Sr2InCrO5 (space group Ima2) by PBE+U → highest spin magnetic moment among all atomic sites 2.890 μB
FeMnEu₃C₆ (space group P6₃/m) by PBE+U → highest spin magnetic moment among all atomic sites 6.700 μB
ordered Cs₀.₅Rb₀.₅CrF₄ (space group Pmmn) by r2SCAN meta-GGA → highest spin magnetic moment among all atomic sites 2.850 μB
VZnSr₃O₆ (space group Cc) by PBE+U → highest spin magnetic moment among all atomic sites 1.000 μB
Li4MnB2O6 (space group Pnnm) by r2SCAN meta-GGA → highest spin magnetic moment among all atomic sites 4.590 μB
Ba2MnGe2O8 (space group P4bm) by PBE+U → highest spin magnetic moment among all atomic sites 2.920 μB
Al₂TiLaO₆ (space group Imm2), in the LaYAl₂O₆ lattice by r2SCAN meta-GGA → highest spin magnetic moment among all atomic sites 0.914 μB
Bi₄Pt₄GdLa₃ (space group P4̄3m), uniaxial [001] strain of +0.75% by r2SCAN meta-GGA → highest spin magnetic moment among all atomic sites 6.827 μB
Mn₂O₃ (space group R3̄c), spin-polarized, FM by r2SCAN meta-GGA → highest spin magnetic moment among all atomic sites 3.721 μB; vs experimental value: Mn2O3 (Pbca): ordered moment 3.3 μB (for Mn, 2 K, neutron powder diffraction)
Cu₂CeSiGe (space group I4mm), +1.6% equibiaxial strain in (100) by DFT (PBEsol) → highest spin magnetic moment among all atomic sites 0.358 μB, average of the two in-plane principal stresses (tension taken as positive) 3.585 GPa
Fe₁₆Zr₆GeSi₆ (space group Fm3̄m) by DFT (PBE) → highest spin magnetic moment among all atomic sites 0.870 μB
tetragonal FeBiO₃, +0.8% equibiaxial strain in (001) by rev-vdW-DF2 → highest spin magnetic moment among all atomic sites 3.666 μB, strain energy 0.943 meV per atom, average of the two in-plane principal stresses (tension taken as positive) 1.567 GPa; vs experimental value: unstrained FeBiO3 (R3c): ordered moment 3.75 μB (for Fe)
Zr₂CoNaF₁₁ (space group C2/m) by DFT (PBEsol) → highest spin magnetic moment among all atomic sites 2.565 μB
MoZrBa₂O₆ (space group Fm3̄m), uniaxial [111] strain of -1.2% by DFT-LDA (remark: doubtful) → highest spin magnetic moment among all atomic sites 0.001 μB
LiMn4Ni3O12 (space group R-3) by r2SCAN meta-GGA → highest spin magnetic moment among all atomic sites 3.040 μB
Sr2LuVO6 (space group Fm-3m) by PBE+U → highest spin magnetic moment among all atomic sites 0.000 μB
FeLa₃O₆ (space group P3m1) by DFT (PBE) → highest spin magnetic moment among all atomic sites 3.858 μB
Cu₂Sn₃CdO₆ (space group P4mm) by PBE+D3(BJ) (remark: doubtful) → highest spin magnetic moment among all atomic sites 0.121 μB
FeMg₃Si₂O₈ (space group Pmc2₁), +2.25% uniaxial deformation along [010], cell otherwise fixed by r2SCAN meta-GGA → highest spin magnetic moment among all atomic sites 3.662 μB, applied uniaxial stress (σ > 0 for tension) 6.816 GPa
Al₂MnTe₄ (space group I4̄2m), shear strain of +5.4% between the [001] and [100] directions by HSEsol → highest spin magnetic moment among all atomic sites 4.430 μB
beta-MnO₂ (space group P4₂/mnm) by optB86b-vdW (remark: not the ground state) → highest spin magnetic moment among all atomic sites 2.672 μB; vs experimental value: ordered moment 2.34 μB (rutile, for Mn, neutron scattering)
NbHf₂TiO₈ (space group P2), +1.5% uniaxial deformation along [010], cell otherwise fixed by vdW-DF-cx → highest spin magnetic moment among all atomic sites 0.428 μB
rutile FeF₂ by PBE+U → highest spin magnetic moment among all atomic sites 3.606 μB; vs experimental value: ordered moment 3.93 μB (rutile, single crystal, for Fe, high-energy nonresonant magnetic x-ray diffraction)
perovskite CrYO₃, shear strain of +3.6% between the [100] and [001] directions by DFT (PBEsol) (remark: not the ground state) → highest spin magnetic moment among all atomic sites 2.309 μB, strain energy 5.164 meV per atom, shear stress 4.264 GPa; vs experimental value: unstrained CrYO3 (orthorhombic perovskite, Pnma): ordered moment 3 μB (for Cr, neutron diffraction)